Simulation summary

SnGeS3 (P21/c), sheet, 1 layer by rev-vdW-DF2 -> calculated smallest direct gap 1.828 eV [measured: bulk SnGeS3 (P21/c): band gap 2.23 eV]
MnFeGe4 (I422), (100) surface, 5.8 Å film by PBEsol -> surface energy 1.5 J/m²
trigonal Mg3Cd3S3Te2Se (P31m, no. 157) by r2SCAN -> calculated widest band gap in the vicinity of the Fermi level 1.489 eV, calculated HOMO-LUMO gap 1.489 eV
cubic ThPt2 (Fd-3m, no. 227), lanthanum incorporated on the thorium sublattice (La_Th), substituted fraction x = 1/8 by PET-OMat-S (machine-learned potential) -> substitution energy E_sub -0.3 eV
3C-SiC (F-43m), neutral C interstitial, 54-atom cell by PBE+D3(BJ) (remark: doubtful: the moment doesn't fit the electron count, so bands are partly filled on this k-mesh) -> calculated widest band gap in the vicinity of the Fermi level 1.205 eV, calculated HOMO-LUMO gap 0.000 eV [measured: undoped SiC (beta, F-43m): band gap 2.4 eV]
CeO2 (I41/amd), (100) surface, 4.2 Å film by revPBE+D3(BJ) (remark: doubtful: it includes the strain energy of another functional's geometry) -> surface energy 0.8 J/m² [measured: CeO2 (Fm-3m): mean surface energy 0.86 J/m² (surface enthalpy, hydrated surface, averaged over facets, calorimetry on nanoparticles)]
orthorhombic HfWTi2O8 (Cmm2, no. 35), neutral antisite hafnium on the titanium sublattice (Hf_Ti) (site 1 of 2), 24 atoms per supercell by PBEsol -> average outward displacement of the defect's nearest neighbors 0.076 Å, maximum change in position of a host atom 0.120 Å
triclinic ordered GeSe0.5S1.5 (P1, no. 1) by HSE06 -> calculated electronic band gap 3.0 eV
monoclinic MoSTe (Cm, no. 8), 2D slab, 1 layer thick by rVV10 -> calculated smallest direct gap 1.263 eV
Ge3Si3N8 (Pm) by r2SCAN -> unit-cell parameter a 7.810 Å, cell length b 2.993 Å, c 7.838 Å
monoclinic ordered Zr0.25Ti0.75O2 (Pm, no. 6), neutral oxygen vacancy defect (Vac_O) (site 2 of 8), 24 atoms per supercell, pure elements as reference by PBEsol -> formation energy 6.2 eV
monoclinic Sc4In3N7 (Cm, no. 8), neutral nitrogen vacancy defect (Vac_N) (site 7 of 7), 42 atoms per supercell, pure elements as reference by PBEsol -> formation energy 2.4 eV
Mo3ReS8 (Pmm2), Se substituting for S (site 4 of 4), 1 in 16 by PBE+D3(BJ) -> unit-cell parameter a 3.143 Å, cell length b 12.13 Å, c 5.464 Å, average distance from the impurity site to the 3 nearest atoms 2.522 Å, per-atom volume change ΔV/V0 1.239 %
rhombohedral ordered Ga0.5Al0.5P0.5Sb0.5 (R3m, no. 160), (11-20) slab, 4.2 Å slab by PBE -> average distance from each atom to its closest neighbor 2.403 Å, film thickness measured between the outermost atomic centers 3.017 Å, smallest interatomic separation 2.316 Å
orthorhombic AuSn2Sb2 (Aea2, no. 41) by r2SCAN (remark: doubtful) -> mean density of states in a window of roughly ±0.2 eV centred on EF 0.467 states/eV per atom
rhombohedral Ga2NAs (R3m, no. 160), (11-20) slab, 5.4 Å slab by PBEsol -> electron affinity χ 4.6 eV